compound; space group; case; method; remark; result; expt.
Ta3Ru5B2; P4/mbm; -; r2SCAN+rVV10; -; volume 13.1 A^3/atom; -
Ag2CdGeTe2Se2; C2; -; DFT (r2SCAN); -; net spin moment 0.00 μB per atom; -
RbNb3O6(TeO3)2; Pbcm; -; hybrid DFT (HSE06); -; calculated energy band gap 3.86 eV; -
Sr3B2N4; Pm-3m; interstitial H; r2SCAN+rVV10, against HSE06's band edges; -; "depth of the deepest CTL from the closest band edge 0.65 eV; position of the defect's donor level below E_CBM 0.65 eV; acceptor ionization energy 2.42 eV; defect formation energy of interstitial hydrogen in the +1 charge state for EF at the top of the valence band -0.99 eV"; -
hexagonal magnesium boron nitride; -; compare: mixture; RPBE; -; "V_RPBE 13.04 A^3/atom; formation energy computed using the RPBE functional -0.743 eV atom⁻¹"; volume = 12.46 Å³/atom (diffraction)
Sc3Ni2; P-1; (20-1) slab, ISPIN = 1; DFT (r2SCAN); -; surface energy γ 1.39 J/m^2; -
Y2Si3O9; P63/mcm; -; DFT (r2SCAN); -; "density ρ 3.62 g cm⁻³; ΔE vs. competing phases 45 meV/atom; atomization energy per atom 6.77 eV atom⁻¹"; -
CrSnSbO6; P42nm; -; hybrid DFT (HSE06); the magnetic order is undecided; "maximum local moment m_max 2.47 μ_B; saturation magnetization 0.00 T; FM stabilisation energy against the most favourable competing order -1 meV per magnetic atom"; -
β-sodium gallate; -; (100) slab; DFT (r2SCAN); -; surface energy γ 1.10 J/m^2; -
NaGdGa4; P-6m2; -; DFT (r2SCAN); -; E_form -0.48 eV atom⁻¹; -
Tl6WO12; R-3; -; r2SCAN+rVV10; -; incompressibility 146 GPa; -
SrAl3Si; I4mm; (112) slab; DFT (r2SCAN); -; surface energy γ 0.67 J/m^2; -
hexagonal InGaO3; P63/mmc; -; DD-r2SCANH with spin-orbit coupling; -; Eg^dir − Eg (DD-r2SCANH) 0.22 eV; -
La3NiPt; P21/m; -; DFT (r2SCAN); -; net spin moment 0.00 μB per atom; -
Ag8H; Fm-3m; ISPIN = 1; DFT (r2SCAN); -; "density ρ 10.11 g cm⁻³; atomization energy per atom 2.72 eV atom⁻¹; total density of states (TDOS) at EF 0.25 per eV per atom"; -
Bi2O2(SO3); Pc; -; hybrid DFT (HSE06); -; "calculated direct band gap 4.17 eV; calculated band gap including spin-orbit coupling 3.52 eV"; -
YBiO3; R3c; -; HSE06, of the electrons alone, at long wavelengths; -; "index of refraction 2.069; n_max − n_min 0.025"; -
Mg3Rh2Cd3; R3m; (11-23) surface; DFT (r2SCAN); -; surface energy γ 1.03 J/m^2; -
CuZn3InS5; P1; -; DFT (r2SCAN); -; volume 20.2 A^3/atom; -
In2TeS5; P1; -; r2SCAN+rVV10, without spin-orbit coupling, averaged at 300 K, over all directions; -; average hole effective mass 2.95 mₑ; -
AgCd8Zn3Te12; P1; -; DFT (r2SCAN); -; incompressibility 42 GPa; -
Co4Ni3; P63/m; -; DFT (PBEsol); -; net spin moment 1.21 μB per atom; -
Ni7PtSi8; P-1; (-111) slab; BEEF-vdW, on RPBE's structures; -; "adsorption energy ΔE_H calculated with the BEEF-vdW functional -0.43 eV; adsorption energy ΔE_S calculated with the BEEF-vdW functional -1.53 eV; E_ads(H) − E_ads(S) (BEEF-vdW) 1.10 eV"; -
TlAuO2; R-3m; (01-12) surface; DFT (r2SCAN); -; work function φ 5.59 eV; -
TlNdS2; R-3m; -; r2SCAN+rVV10; 4f moments left out; net spin moment 0.00 μB per atom; -
Tb5Pd2Bi; I4/mcm; (001) surface; DFT (r2SCAN); on the Bi side of (001), with the saddle 0.71 eV below the gas; dissociative adsorption barrier of gas-phase H2S (r2SCAN) 0.00 eV; -
Ta2NbSe2S4; Cm; -; DFT (r2SCAN); -; "maximum local moment m_max 0.55 μ_B; saturation magnetization 0.00 T; Fermi-level spin polarization magnitude 0.00 %; FM stabilisation energy against the most favourable competing order -16 meV per magnetic atom"; -
Ti3GeO8; Cmmm; (100) surface; DFT (r2SCAN); -; surface energy γ 0.65 J/m^2; -
Sr6ZrO8; Fm-3m; -; DFT (r2SCAN); -; clamped-ion permittivity ε∞ computed with the r2SCAN functional 3.39; -
Na2Pd3O4; Immm; neutral V_O, in the oxygen-rich limit; DFT (r2SCAN); -; defect formation enthalpy ΔHf 3.05 eV; -
Cd3TeS2; Cmc21; -; DFT (r2SCAN); no self-trapped carrier was found; hole self-trapping energy 0.00 eV; -
ZrSnI6; P-31c; -; r2SCAN+rVV10; -; net spin moment 0.00 μB per atom; -